Simulation summary

## Mg3ZnO4 in Pm-3m
PBEsol results
shear modulus (Hill average): 110.2 GPa
Young's modulus (Hill average): 270.6 GPa
elastic constant C11: 284.1 GPa
elastic constant C12: 106.8 GPa
elastic constant C44: 127.4 GPa

## tetragonal Ta2RuAg in I4/mmm
PET-OMAD-S (machine-learned potential) results
shear modulus (Hill average): 43.36 GPa
Young's modulus (Hill average): 121.9 GPa
elastic constant C11: 223.7 GPa
elastic constant C12: 218.1 GPa
elastic constant C13: 186.0 GPa
elastic constant C33: 333.3 GPa

## rock-salt NaCl in Fm-3m
PBEsol results
shear modulus (Hill average): 15.63 GPa
Young's modulus (Hill average): 39.22 GPa
elastic constant C11: 56.95 GPa
elastic constant C12: 11.45 GPa
elastic constant C44: 12.12 GPa
measured: shear modulus = 14.69 GPa (rock salt, 297 K, Hill average from single-crystal constants, resonance), Young's modulus = 40 GPa (rock salt), C11 = 49 GPa (NaCl structure, 298 K, adiabatic), C12 = 12.4 GPa (cubic, single crystal), C44 = 12.7 GPa (295 K)

## InCuS2 in P3m1
PBEsol results
shear modulus (Hill average): 17.28 GPa
Young's modulus (Hill average): 48.55 GPa
elastic constant C11: 113.0 GPa
elastic constant C12: 74.70 GPa
elastic constant C13: 63.04 GPa

## tetragonal HfTiNbN3 in I4mm
MACE-MPA-0 (machine-learned potential) results
shear modulus (Hill average): 109.8 GPa
Young's modulus (Hill average): 289.9 GPa
elastic constant C11: 461.3 GPa
elastic constant C12: 255.1 GPa
elastic constant C13: 162.1 GPa
elastic constant C33: 379.2 GPa

## 3R-copper indium oxide
PET-OMAD-S (machine-learned potential) results
shear modulus (Hill average): 32.18 GPa
Young's modulus (Hill average): 89.30 GPa
highest zone-centre vibration of the computed cell: 651.1 cm⁻¹
Poisson's ratio (Hill average): 0.387
longitudinal speed of sound in a polycrystal: 5.232 km/s
transverse speed of sound in a polycrystal: 2.243 km/s

## AuAg2In in P-6m2
PBEsol results
shear modulus (Hill average): 26.40 GPa
Young's modulus (Hill average): 73.04 GPa
elastic constant C11: 127.5 GPa
elastic constant C12: 88.81 GPa
elastic constant C13: 86.73 GPa
elastic constant C33: 163.2 GPa

## cubic Zn4TeS3 in P-43m
PBEsol results
shear modulus (Hill average): 31.02 GPa
Young's modulus (Hill average): 80.99 GPa
highest zone-centre vibration of the computed cell: 290.6 cm⁻¹
energy of mixing from ZnTe and ZnS in the F-43m structure: 51.61 meV/atom
Poisson's ratio (Hill average): 0.306
longitudinal speed of sound in a polycrystal: 4.836 km/s

## tetragonal MoWAl6 in P4/mmm
EAM (force field) results
remark: doubtful: it relaxed to a cell whose proportions differ from the given one's by over 8%
shear modulus (Hill average): 25.46 GPa
Young's modulus (Hill average): 69.12 GPa
elastic constant C11: 106.4 GPa
elastic constant C12: 73.74 GPa
elastic constant C13: 67.97 GPa
elastic constant C33: 96.35 GPa

## TiAlN in I-4m2
PET-OMAD-S (machine-learned potential) results
shear modulus (Hill average): 63.36 GPa
Young's modulus (Hill average): 169.1 GPa
elastic constant C11: 238.3 GPa
elastic constant C12: 128.2 GPa
elastic constant C13: 139.1 GPa
elastic constant C33: 244.9 GPa

## tetragonal BaSrTe2 in P4/mmm
PBEsol results
shear modulus (Hill average): 19.41 GPa
Young's modulus (Hill average): 48.86 GPa
highest zone-centre vibration of the computed cell: 120.1 cm⁻¹
energy of mixing from BaTe and SrTe in the Fm-3m structure: 20.60 meV/atom
Poisson's ratio (Hill average): 0.258
longitudinal speed of sound in a polycrystal: 3.424 km/s

## alpha-calcium fluoride
PBEsol results
shear modulus (Hill average): 42.02 GPa
Young's modulus (Hill average): 108.6 GPa
elastic constant C11: 165.9 GPa
elastic constant C12: 48.15 GPa
elastic constant C44: 33.42 GPa
measured: shear modulus = 44.4 GPa (fluorite), Young's modulus = 98.6 GPa (polycrystal, hot-pressed), C11 = 164 GPa, C12 = 44 GPa (single crystal, 298 K, adiabatic), C44 = 33.9 GPa (293 K)

## antifluorite rubidium selenide in Fm-3m
LDA results
shear modulus (Hill average): 7.19 GPa
Young's modulus (Hill average): 19.08 GPa
elastic constant C11: 29.40 GPa
elastic constant C12: 12.82 GPa
elastic constant C44: 6.54 GPa

## trigonal InAl2P2As in P3m1
GFN1-xTB (tight binding) results
shear modulus (Hill average): 28.14 GPa
Young's modulus (Hill average): 74.12 GPa
elastic constant C11: 109.4 GPa
elastic constant C12: 50.62 GPa
elastic constant C13: 43.06 GPa
elastic constant C33: 116.1 GPa

## Ta2Be in I4/mcm
PET-OMAD-S (machine-learned potential) results
shear modulus (Hill average): 98.92 GPa
Young's modulus (Hill average): 249.1 GPa
elastic constant C11: 282.2 GPa
elastic constant C12: 93.53 GPa
elastic constant C13: 135.5 GPa
elastic constant C33: 258.5 GPa

## rock-salt magnesium sulfide in Fm-3m, under uniaxial strain of -1.5% in the [110] direction
PBEsol results
shear modulus (Hill average): 56.21 GPa
Young's modulus (Hill average): 137.0 GPa
energy relative to the unstrained cell: 1.708 meV/atom
uniaxial stress, positive in tension: -2.079 GPa
Poisson's ratio (Hill average): 0.218